{"formula": "V-Mo-Ru compound VMo3Ru4", "sg": "P-6m2, No. 187", "xc": "PBEsol", "density [g/cm3]": 10.97, "average distance from each atom to its closest neighbor [Å]": 2.671, "cell length a [Å]": 2.735, "c-axis lattice parameter [Å]": 17.36, "average distance from the V site to its 12 nearest neighbors [Å]": 2.671}
{"formula": "CrPt4", "sg": "I4/m", "xc": "r2SCAN", "remark": "not the ground state", "density [g/cm3]": 18.41, "average distance from each atom to its closest neighbor [Å]": 2.758, "cell length a [Å]": 6.180, "c-axis lattice parameter [Å]": 3.933, "average distance from the Cr site to its 12 nearest neighbors [Å]": 2.766}
{"formula": "BaLaCa2Pt", "sg": "P4/mmm", "xc": "PBEsol", "density [g/cm3]": 4.906, "average distance from each atom to its closest neighbor [Å]": 3.075, "cell length a [Å]": 5.788, "c-axis lattice parameter [Å]": 5.571, "average distance from the La site to its 2 nearest neighbors [Å]": 2.785}
{"formula": "Cd-Pt-Ag compound Cd6PtAg", "sg": "Amm2, No. 38", "xc": "r2SCAN", "density [g/cm3]": 9.884, "average distance from each atom to its closest neighbor [Å]": 2.761, "cell length a [Å]": 8.555, "cell length b [Å]": 4.708, "c-axis lattice parameter [Å]": 8.154, "average Cd-site bond length (first coordination sphere) [Å]": 2.852}
{"formula": "Sc-Au-Zn compound Sc3Au2Zn3", "sg": "P-62m, No. 189", "xc": "r2SCAN", "density [g/cm3]": 7.989, "average distance from each atom to its closest neighbor [Å]": 2.747, "average distance from the Au site to its 9 nearest neighbors [Å]": 2.792}
{"formula": "Cd-Rh-Ni-Pb compound CdRhNiPb", "sg": "F-43m, No. 216", "xc": "r2SCAN", "density [g/cm3]": 12.02, "average distance from each atom to its closest neighbor [Å]": 2.785, "cell length a [Å]": 6.431, "average distance from the Pb site to its 8 nearest neighbors [Å]": 2.785}
{"formula": "SrZn2AlSi (strontium zinc aluminum silicide)", "sg": "I4mm, No. 107", "xc": "r2SCAN", "density [g/cm3]": 4.585, "average distance from each atom to its closest neighbor [Å]": 2.687, "cell length a [Å]": 4.289, "c-axis lattice parameter [Å]": 10.77, "average distance from the Al site to its 5 nearest neighbors [Å]": 2.578}
{"formula": "Ta4CP2N", "sg": "P-3m1, No. 164", "xc": "r2SCAN", "density [g/cm3]": 12.59, "average distance from each atom to its closest neighbor [Å]": 2.296, "cell length a [Å]": 3.293, "c-axis lattice parameter [Å]": 11.40, "average distance from the Ta site to its 3 nearest neighbors [Å]": 2.208}
{"formula": "AlGa2BN4", "sg": "R3m, No. 160", "xc": "r2SCAN", "density [g/cm3]": 4.945, "average distance from each atom to its closest neighbor [Å]": 1.775, "cell length a [Å]": 3.026, "c-axis lattice parameter [Å]": 29.63, "average N-site bond length (first coordination sphere) [Å]": 1.846}
{"formula": "Au3Al2GaSe6 (gold aluminum gallium selenide)", "sg": "C2/m, No. 12", "xc": "PBEsol", "density [g/cm3]": 7.208, "average distance from each atom to its closest neighbor [Å]": 2.434, "cell length a [Å]": 6.501, "cell length b [Å]": 11.25, "c-axis lattice parameter [Å]": 7.790, "β angle of the conventional unit cell [deg]": 106.0}
{"formula": "FrLuTe2 (francium lutetium telluride)", "sg": "P63/mmc, No. 194", "xc": "r2SCAN", "density [g/cm3]": 6.919, "average distance from each atom to its closest neighbor [Å]": 3.265, "cell length a [Å]": 4.473, "c-axis lattice parameter [Å]": 18.10, "average distance from the Lu site to its 6 nearest neighbors [Å]": 3.066}
{"formula": "MgHg4Se2Te3", "sg": "Imm2, No. 44", "xc": "r2SCAN", "density [g/cm3]": 6.991, "average distance from each atom to its closest neighbor [Å]": 2.739, "cell length a [Å]": 4.539, "cell length b [Å]": 4.546, "c-axis lattice parameter [Å]": 31.48, "average distance from the Mg site to its 4 nearest neighbors [Å]": 2.697}
{"formula": "Ta-Fe-Ni-Al compound TaFeNiAl", "sg": "F-43m, No. 216", "xc": "r2SCAN", "density [g/cm3]": 10.18, "average distance from each atom to its closest neighbor [Å]": 2.576, "cell length a [Å]": 5.949, "average distance from the Ni site to its 8 nearest neighbors [Å]": 2.576}
{"formula": "Ni4MnGe3", "sg": "Im-3m", "xc": "r2SCAN", "remark": "not the ground state", "density [g/cm3]": 8.622, "average distance from each atom to its closest neighbor [Å]": 2.513, "cell length a [Å]": 5.804, "average distance from the Mn site to its 8 nearest neighbors [Å]": 2.513}
{"formula": "BiAgLiAsO6", "sg": "R3, No. 146", "xc": "r2SCAN", "density [g/cm3]": 6.432, "average distance from each atom to its closest neighbor [Å]": 1.941, "cell length a [Å]": 5.278, "average nearest-neighbor distance around Ag (CN = 4) [Å]": 2.389, "average nearest-neighbor distance around Li (CN = 4) [Å]": 2.256}
{"formula": "Mn3Al", "sg": "Fm-3m", "xc": "r2SCAN", "remark": "not the ground state; doubtful", "density [g/cm3]": 6.046, "average distance from each atom to its closest neighbor [Å]": 2.577, "cell length a [Å]": 5.950, "average distance from the Mn site to its 8 nearest neighbors [Å]": 2.577, "measured": "Mn3Al (Fm-3m): a = 5.79 Å (film, 50 nm, X-ray diffraction)"}